Simulation summary

Ga4PAs3 (Pc, no. 7), biaxially strained by +3% in the (010) plane; PW91; calculated band gap: 0.0 eV [experiment: Ga4PAs3 (alloy, F-43m): band gap 1.72 eV (film, photoluminescence)]
CuTaS3 (Pnma, no. 62), biaxially strained by +1% in the (001) plane; DFT-PBEsol; longest Ta–X distance (X = first-shell neighbor): 2.764 Å; out-of-plane strain normal to (001): -0.791 %
cubic perovskite strontium ferrate(IV); SevenNet-0 (machine-learned potential); volume per atom: 12 Å^3/atom
γ-Si3N4 (Fd-3m); DFT-PBE; energy relative to the P63/m phase: 144.3 meV atom⁻¹
RuPdNi2Si2Ge2 (Pm, no. 6); DFT-PBEsol; D(E) averaged from about 0.2 eV below to about 0.2 eV above EF: 0.275 states/eV per atom
LaLuSi2O7 (C2), +2.25% shear strain between [100] and [010]; DFT (r2SCAN); average nearest-neighbor distance: 1.745 Å; shortest center-to-vertex distance in the O coordination polyhedron: 1.618 Å; longest O–X distance (X = first-shell neighbor): 1.665 Å
tetragonal lanthanum niobate; PET-MAD-S 1.6 (machine-learned potential); volume per atom: 14 Å^3/atom [experiment: LaNbO4 (C2/c): volume 13.85 Å³/atom (diffraction)]
beta-Y2Si2O7 (C2/m), +3.38% shear strain between [010] and [100]; DFT-PBEsol; hole conductivity effective mass (directional harmonic mean): 2.608 m₀
B3 magnesium selenide; DFT (r2SCAN); volume per atom: 26 Å^3/atom
θ-Al2Cu (I4/mcm, no. 140); DFT (LDA); heat of formation: -0.2 eV/atom [experiment: formation enthalpy -9.75 kcal/mol (298 K)]
MnFe2Co2Ni7 (Amm2, no. 38); MEAM (force field) (remark: without LO-TO splitting); highest Γ-point phonon frequency: 301 cm^-1
cubic strontium titanium oxide, uniaxially strained by -1.2% along [111]; SevenNet-0 (machine-learned potential); E_strain: 1.364 meV atom⁻¹; uniaxial normal stress (compression negative): -2.977 GPa